PdPtSn2 [P-3m1, #164] by PET-OMat-S (machine-learned potential) => volume 21 Å³ per atom
NaInO2 [R-3m], -1.5% uniaxial strain along [0001] by PBEsol => volume 12 Å³ per atom
zinc blende GaP, +0.75% (001) biaxial strain by PBEsol => volume 20 Å³ per atom [measured: unstrained GaP (F-43m): volume 20.24 Å³/atom (diffraction)]
Ni3Sn-type ZrNi3 by PET-OMat-S (machine-learned potential) => volume 13 Å³ per atom [measured: volume 13.27 Å³/atom (diffraction)]
graphite (C) [P6_3/mmc, #194] by optB88-vdW => volume 9 Å³ per atom [measured: volume 8.82 Å³/atom (diffraction)]
Heusler MgNi2In by LDA => volume 14 Å³ per atom
epsilon-FeSi [P2_13, #198], external pressure of 6 GPa by PBE => volume 11 Å³ per atom
Ta3Ru2Ti [P4/mmm] by r2SCAN => volume 16 Å³ per atom
CaPd2P2 [I4/mmm, #139] by PBEsol => volume 16 Å³ per atom
Ru2GeSi [Fm-3m, #225] by SevenNet-0 (machine-learned potential) => volume 13 Å³ per atom
antifluorite Na2S [Fm-3m, #225], external pressure of 3 GPa by PBE+D3(BJ) => volume 21 Å³ per atom [measured: Na2S (Fm-3m) at ambient pressure: volume 23.39 Å³/atom (diffraction)]
B1 PbSe by PBE => volume 30 Å³ per atom [measured: volume 28.45 Å³/atom (120 K, diffraction)]
KTaO3 [Pm-3m, #221] by PET-OMAD-S (machine-learned potential) => volume 13 Å³ per atom [measured: volume 12.69 Å³/atom (298 K, diffraction)]
TaW3 [Cmmm, #65] by PET-OMAD-S (machine-learned potential) => volume 16 Å³ per atom
Mo [Im-3m] by revPBE => volume 16 Å³ per atom [measured: volume 15.58 Å³/atom (diffraction)]
NiCuAl [I4mm] by PW91 => volume 12 Å³ per atom
beta-WB [Cmcm, #63] by PET-OMat-S (machine-learned potential) => volume 11 Å³ per atom [measured: WB (I41/amd): volume 10.27 Å³/atom (diffraction)]
LiBGeO4 [I-4], at 6 GPa by PBEsol => volume 9 Å³ per atom [measured: LiBGeO4 (I-4) at ambient pressure: volume 9.99 Å³/atom (diffraction)]
fluorite-type LaH2 [Fm-3m, #225] by PET-OMat-S (machine-learned potential) => volume 15 Å³ per atom [measured: volume 15.00 Å³/atom (diffraction)]
A15 Nb3Ir by PBEsol => volume 17 Å³ per atom [measured: volume 16.89 Å³/atom (diffraction)]
moissanite-6H (SiC), initial symmetry P63mc, configuration 1 by RPBE => volume 11 Å³ per atom [measured: volume 10.36 Å³/atom (6-layer polytype, diffraction)]
TiRu2Al [P4/mmm, #123] by PBE => volume 14 Å³ per atom
cubic AlAs by GFN1-xTB (tight binding) => volume 22 Å³ per atom [measured: volume 22.67 Å³/atom (diffraction)]
BaCu2Se2 [I4/mmm, #139] by MACE-MPA-0 (machine-learned potential) => volume 22 Å³ per atom [measured: volume 21.52 Å³/atom (diffraction)]